{"compound": "Co2ZnB", "space_group": "C2/m, #12", "method": "r2SCAN+rVV10", "largest atomic moment [μB]": 1.27, "magnetisation [T]": 0.00, "size of the spin polarisation at Fermi level [%]": 0.00, "lead of parallel spins over the best other order [meV per magnetic atom]": -21}
{"compound": "FeSc8V7O32", "space_group": "P1, #1", "method": "r²SCAN", "remark": "the magnetic order is undecided", "largest atomic moment [μB]": 2.10, "magnetisation [T]": 0.07, "lead of parallel spins over the best other order [meV per magnetic atom]": -1}
{"compound": "BaCoSiO4 (barium cobalt orthosilicate)", "space_group": "P63, #173", "method": "r2SCAN+U", "remark": "the magnetic order is undecided", "largest atomic moment [μB]": 2.50, "magnetisation [T]": 0.00, "lead of parallel spins over the best other order [meV per magnetic atom]": -1}
{"compound": "Ba3Ti3O8", "space_group": "P4/mmm, #123", "method": "r²SCAN", "remark": "the magnetic order is undecided", "largest atomic moment [μB]": 0.34}
{"compound": "Pb18MnTiO22", "space_group": "I4, #79", "method": "HSE06+D3", "remark": "the magnetic order is undecided", "largest atomic moment [μB]": 2.57, "magnetisation [T]": 0.05}
{"compound": "Cr3TiTe8", "space_group": "R-3m, #166", "method": "r2SCAN+rVV10", "largest atomic moment [μB]": 2.94, "magnetisation [T]": 0.27, "size of the spin polarisation at Fermi level [%]": 32, "lead of parallel spins over the best other order [meV per magnetic atom]": 5}
{"compound": "DyFe2Al2B", "space_group": "P4/mmm, #123", "method": "r²SCAN", "remark": "4f moments left out", "largest atomic moment [μB]": 1.78, "magnetisation [T]": 0.00, "size of the spin polarisation at Fermi level [%]": 0.00, "lead of parallel spins over the best other order [meV per magnetic atom]": -59}
{"compound": "Sr3Fe2O7", "space_group": "I4/mmm, #139", "method": "r2SCAN+U", "remark": "the magnetic order is undecided", "largest atomic moment [μB]": 3.48, "magnetisation [T]": 0.62, "size of the spin polarisation at Fermi level [%]": 100, "lead of parallel spins over the best other order [meV per magnetic atom]": 1.5, "measured": "ordered moment 3.58 μB (for Fe, give or take 0.11, the in-plane moment of an elliptical helix, smaller along c, at 10 K, by neutron diffraction, on a single crystal)"}
{"compound": "UZr2N3", "space_group": "Pnma, #62", "method": "r²SCAN", "largest atomic moment [μB]": 1.05, "magnetisation [T]": 0.00, "size of the spin polarisation at Fermi level [%]": 0.00, "lead of parallel spins over the best other order [meV per magnetic atom]": -16}
{"compound": "MnPtBe2", "space_group": "Fm-3m, #225", "method": "r²SCAN", "largest atomic moment [μB]": 3.49, "magnetisation [T]": 0.92, "size of the spin polarisation at Fermi level [%]": 38, "lead of parallel spins over the best other order [meV per magnetic atom]": 172}
{"compound": "In24VSi11S36", "space_group": "P1, #1", "method": "r²SCAN", "remark": "the magnetic order is undecided", "largest atomic moment [μB]": 0.93, "magnetisation [T]": 0.01, "lead of parallel spins over the best other order [meV per magnetic atom]": 0.0}
{"compound": "Fe4Co", "space_group": "I4/m, #87", "method": "r²SCAN", "largest atomic moment [μB]": 2.82, "magnetisation [T]": 2.51, "size of the spin polarisation at Fermi level [%]": 47, "lead of parallel spins over the best other order [meV per magnetic atom]": 227}
{"compound": "CrAu4", "space_group": "I4/m, #87", "method": "r²SCAN", "largest atomic moment [μB]": 3.78, "magnetisation [T]": 0.00, "size of the spin polarisation at Fermi level [%]": 0.00, "lead of parallel spins over the best other order [meV per magnetic atom]": -98, "measured": "ordered moment 3.2 μB (Au4X structure, for Cr, literature magnetic measurement)"}
{"compound": "VCrC", "space_group": "P21212, #18", "method": "r²SCAN", "remark": "the magnetic order is undecided", "largest atomic moment [μB]": 0.71, "magnetisation [T]": 0.00, "size of the spin polarisation at Fermi level [%]": 0.00, "lead of parallel spins over the best other order [meV per magnetic atom]": -3}
{"compound": "Ti3Mn2Au", "space_group": "P-3m1", "method": "r²SCAN", "largest atomic moment [μB]": 3.20, "magnetisation [T]": 0.30, "size of the spin polarisation at Fermi level [%]": 34, "lead of parallel spins over the best other order [meV per magnetic atom]": 118}
{"compound": "Mg2CoGa3", "space_group": "P63/mmc, #194", "method": "r²SCAN", "remark": "the magnetic order is undecided", "largest atomic moment [μB]": 0.49, "magnetisation [T]": 0.05, "size of the spin polarisation at Fermi level [%]": 36, "lead of parallel spins over the best other order [meV per magnetic atom]": 3.9}
{"compound": "In15WSe16S8", "space_group": "Cm", "method": "r2SCAN+rVV10", "largest atomic moment [μB]": 0.59, "magnetisation [T]": 0.01}
{"compound": "Sr2Ru3O10", "space_group": "C2/m, #12", "method": "r2SCAN+rVV10", "largest atomic moment [μB]": 1.21, "magnetisation [T]": 0.00}
{"compound": "PrFeSi", "space_group": "P4/nmm", "method": "r²SCAN", "remark": "4f moments left out", "largest atomic moment [μB]": 2.44, "magnetisation [T]": 0.00, "size of the spin polarisation at Fermi level [%]": 0.00, "lead of parallel spins over the best other order [meV per magnetic atom]": -112}
{"compound": "BiNiO4", "space_group": "I41md, #109", "method": "r2SCAN+U", "largest atomic moment [μB]": 1.17, "magnetisation [T]": 0.17, "lead of parallel spins over the best other order [meV per magnetic atom]": 39}
{"compound": "Li24CoNb7O28", "space_group": "P1", "method": "r²SCAN", "largest atomic moment [μB]": 2.48, "magnetisation [T]": 0.00, "lead of parallel spins over the best other order [meV per magnetic atom]": -1}
{"compound": "MgMnB2O5", "space_group": "P-1, #2", "method": "HSE06", "largest atomic moment [μB]": 4.15, "magnetisation [T]": 0.00, "lead of parallel spins over the best other order [meV per magnetic atom]": -18}
{"compound": "AgCrHfS4", "space_group": "Imma, #74", "method": "r²SCAN", "largest atomic moment [μB]": 2.79, "magnetisation [T]": 0.00, "lead of parallel spins over the best other order [meV per magnetic atom]": -9}
{"compound": "Bi11In20RuSe48", "space_group": "P1, #1", "method": "r2SCAN+rVV10", "largest atomic moment [μB]": 3.03, "magnetisation [T]": 0.00, "lead of parallel spins over the best other order [meV per magnetic atom]": -3}
{"compound": "Cd24Be7PdSe32", "space_group": "P-43m, #215", "method": "r2SCAN+rVV10", "remark": "the magnetic order is undecided", "largest atomic moment [μB]": 0.82, "magnetisation [T]": 0.01, "size of the spin polarisation at Fermi level [%]": 100}
{"compound": "monoclinic lithium manganese(III) oxide", "space_group": "C2/m, #12", "method": "r²SCAN", "largest atomic moment [μB]": 3.19, "magnetisation [T]": 0.00, "lead of parallel spins over the best other order [meV per magnetic atom]": -86, "measured": "LiMnO2 (Pmmn): ordered moment 3.69 μB (for Mn, 11 K, neutron powder diffraction)"}
{"compound": "Sc7Pt2S2", "space_group": "C2/m, #12", "method": "r²SCAN", "largest atomic moment [μB]": 0.31, "magnetisation [T]": 0.00, "size of the spin polarisation at Fermi level [%]": 0.00, "lead of parallel spins over the best other order [meV per magnetic atom]": -11}
{"compound": "Ba24CoMo7O48", "space_group": "P-1", "method": "r²SCAN", "remark": "the magnetic order is undecided", "largest atomic moment [μB]": 1.77, "magnetisation [T]": 0.03, "lead of parallel spins over the best other order [meV per magnetic atom]": 0.0}
{"compound": "Co4AlGe3", "space_group": "R3, #146", "method": "PBEsol", "largest atomic moment [μB]": 0.29, "magnetisation [T]": 0.12, "size of the spin polarisation at Fermi level [%]": 72, "lead of parallel spins over the best other order [meV per magnetic atom]": 4}
{"compound": "Ca16AlV15O48", "space_group": "P-1, #2", "method": "r2SCAN+U", "remark": "the magnetic order is undecided", "largest atomic moment [μB]": 0.82, "magnetisation [T]": 0.14, "lead of parallel spins over the best other order [meV per magnetic atom]": -5}
{"compound": "Sr4Fe3O10", "space_group": "I4/mmm", "method": "r²SCAN", "remark": "the magnetic order is undecided", "largest atomic moment [μB]": 3.28, "magnetisation [T]": 0.67, "size of the spin polarisation at Fermi level [%]": 41, "lead of parallel spins over the best other order [meV per magnetic atom]": 1}
{"compound": "Ta3NbCo2", "space_group": "Imma", "method": "r²SCAN", "remark": "the magnetic order is undecided", "largest atomic moment [μB]": 1.20, "magnetisation [T]": 0.00, "size of the spin polarisation at Fermi level [%]": 0.00, "lead of parallel spins over the best other order [meV per magnetic atom]": 0.0}